With r²SCAN+rVV10, we obtain for NbVC2 [Pmm2] an E_form of -0.17 eV atom⁻¹.

With HSE12s, we obtain for SnSiC [P-3m1] a volume of 17.6 Å³ per atom.

With PBEsol, we obtain for MoRu4Nb3 [P4/mmm] a volume of 15.3 Å³ per atom.

Calculations on Zr2C [P-31m] with PBEsol yield an electronic density of states near the Fermi level (within about 0.2 eV) of 0.995 states/eV per atom.

With HSE06, we obtain for AlIn2ScN4 [R-3m] (+3.6% biaxial strain in the (0001) plane) a calculated bandgap of 2.45 eV.

Calculations on Ba2ZrSnO6 [Fm-3m] with DD-RSH-CAM+SOC yield a calculated bandgap of 7.27 eV. Experimentally, BaZr0.5Sn0.5O3 (alloy, Pm-3m) has a band gap of 4.2 eV (UV-vis diffuse reflectance at room temperature).

With r2SCAN, we obtain for OsScNaH6 [F-43m] an effective mass of electrons of 0.96 m0.

With r2SCAN, we obtain for SnAuNi [I4/mmm] an electronic density of states near the Fermi level (within about 0.2 eV) of 0.641 states/eV per atom.